First-principles data

| Compound | Symmetry | Case | Theory | Remark | Result | experimental value |
|---|---|---|---|---|---|---|
| NaZnSb | P4/nmm | - | r²SCAN | - | density of states within about 0.2 eV of the Fermi level 0.084 states/eV per atom | - |
| LiBiF6 | R-3 | Hf substituting for Bi, 1 in 4 | GGA-PBE | - | calculated widest gap near the Fermi level 4.846 eV; calculated gap between filled and empty levels 0.000 eV | - |
| monoclinic ordered Hf0.5Zr0.5S2 | C2/m, no. 12 | freestanding sheet, 1 layer | GGA-PBEsol | - | calculated band gap 1.0 eV | - |
| rhombohedral Nb1 P1 Sc1 Te2 | R3m, no. 160 | - | PBE+D3(BJ) | - | formation energy -0.9 eV/atom | - |
| orthorhombic Ni1 Ru5 | Pmn2_1, no. 31 | (100)-oriented surface, 4.1 Å film | GGA-PBE | - | surface energy 2.9 J/m2 | - |
| LiNiP2O7 | C2 | - | r²SCAN | - | lattice constant a 6.568 Å; lattice constant b 7.896 Å; lattice constant c 4.441 Å | - |
| rock-salt zinc(II) oxide | Fm-3m, no. 225 | (110)-oriented surface, 10.6 Å film | GGA-PBEsol | - | calculated band gap 0.0 eV | bulk ZnO (hexagonal): band gap = 3.2 eV (300 K, direct) |
| ScPdZnAl | F-43m | - | GGA-PBE | without LO-TO splitting | highest zone-center phonon 251 cm-1 | - |
| beta-digallium triselenide | - | (010)-oriented surface, 5.8 Å film | PBE0@PBE | - | ionization potential 6.5 eV | - |
| hexagonal titanium(IV) sulfide | P6_3/mmc, no. 194 | freestanding sheet, 4 layers | rev-vdW-DF2 | - | electron affinity 6.4 eV | - |
| monoclinic ordered Ga0.5Al0.5Sb | Cm, no. 8 | - | GGA-PBE | without LO-TO splitting | highest zone-center phonon 233 cm-1 | - |
| orthorhombic Co1 Ni1 Pt1 | Imm2, no. 44 | (100)-oriented surface, 6.6 Å film | GGA-PBE | - | calculated band gap 0.0 eV | - |
| metallic lead | - | (0001)-oriented film, about 12 Å thick | PW91 | - | calculated band gap 0.0 eV | - |
| Cd5S2SeTe2 | R3m | - | Stillinger-Weber (force field) | - | lowest optical phonon at the zone centre (negative if imaginary) 36.31 cm⁻¹ | - |
| alpha-germanium monoselenide | - | freestanding sheet, 3 layers | DFT-LDA | - | ionization potential 4.4 eV | GeSe (orthorhombic (GeS-type, Pnma)): ionisation energy = 5.47 eV (photoemission) |
| trigonal ordered Mg0.5Cd0.5S | P3m1, no. 156 | (11-20)-oriented surface, 8.2 Å film | LAK | - | electron affinity 3.6 eV | - |